DFT results

Calculations on rocksalt KCl [Fm3̄m] with GGA-PBEsol yield an isotropic shear modulus of 10.0 GPa, an isotropic Young's modulus of 25.5 GPa, an isotropic Poisson's ratio of 0.271, an elastic constant C11 of 43.3 GPa, an elastic constant C12 of 6.1 GPa and an elastic constant C13 of 6.1 GPa. As measured, KCl (Fm-3m) has a shear modulus of 9.9 GPa (single crystal, geometric mean [C44(C11-C12)/2]^1/2 from single-crystal stiffnesses), a Young's modulus of 24 GPa (298 K, forged single crystal), a Poisson's ratio of 0.28, a C11 of 39.5 GPa (single crystal) and a C12 of 6.6 GPa (single crystal, 300 K, adiabatic).
Calculations on AlNb₄C₃ MAX phase with optB86b-vdW yield a lattice constant a of 3.137 Å and a lattice constant c of 24.241 Å. As measured, it has a = 3.123, c = 24.109 Å (413 MAX phase).
Calculations on L12 Al₃Li with GGA-PBEsol yield a volume of 16.0 Å³/atom.
With LDA, we obtain for cubic SrF2 [Fm-3m] a lattice constant a of 5.664 Å. As measured, SrF2 (Fm-3m) has a = 5.78 Å.
Calculations on MgAl2O4 spinel [Fd-3m] with PBEsol, harmonic, on the crystal relaxed again in that yield a highest phonon at Γ with LO-TO splitting of 827 cm⁻¹.
Calculations on TiBa₂Ge₂O₈ [Cmm2] with r²SCAN (remark: of the electrons alone, at long wavelengths) yield a birefringence of 0.0335.
With vdW-DF-cx, we obtain for szomolnokite (FeSO₄·H₂O) (remark: in its own antiferromagnetic order) a magnetic moment of 0.00 μB/atom.
Calculations on Bi4Si3O12 [I-43d] with vdW-DF2 yield an isotropic shear modulus of 48.0 GPa, an isotropic Young's modulus of 114 GPa, an isotropic Poisson's ratio of 0.183, an elastic constant C11 of 129 GPa, an elastic constant C12 of 25.0 GPa and an elastic constant C13 of 25.0 GPa.
Calculations on InF₃ [R3̄c] (at the r²SCAN equilibrium geometry) with HSE06 with spin-orbit coupling yield a computed band gap of 6.45 eV. When it is measured, the band gap is 8.2 eV.
Calculations on chalcopyrite SnCdP₂ (using r2SCAN+D4 cell and atomic positions) with r²SCAN (remark: of the electrons alone, at long wavelengths) yield a refractive index of 3.26 and a birefringence of 0.0452. Experiment gives it a refractive index of 3.1 (chalcopyrite, at 1600 nm).
Calculations on Heusler AlNbNi₂ with LAK yield a lattice constant a of 6.018 Å. Experimentally, it has a = 5.97 Å.
With GGA-PBEsol, we obtain for Ta2AlC MAX phase [P63/mmc] a volume of 14.1 Å³/atom.
With AM05, we obtain for ZnCs₂Ge₃Te₈ [P2₁2₁2₁] a formation energy of -0.39 eV/atom.
With revPBE, we obtain for Mg3(BO3)2 [Pnnm] a volume of 9.8 Å³/atom. Experiment gives Mg3(BO3)2 (Pnnm) a volume of 9.29 Å³/atom (diffraction).
With GGA-PBE, we obtain for Sn₂BaS₅ [Pccn] a lattice constant a of 6.747 Å, a lattice constant b of 10.835 Å and a lattice constant c of 11.681 Å. In experiments on it, a = 6.674, b = 10.607, c = 11.394 Å (293 K, diffraction, on the paper's own axes).
Calculations on full-Heusler MnCo₂Ge with RPBE yield a spin moment of Co of 1.02 μB and a spin moment of Mn of 3.04 μB. Measurements on MnCo2Ge (Fm-3m) find an ordered moment of 0.75 μB (for Co, spin moment, neutron scattering) and an ordered moment of 3.25 μB (for Mn, XMCD).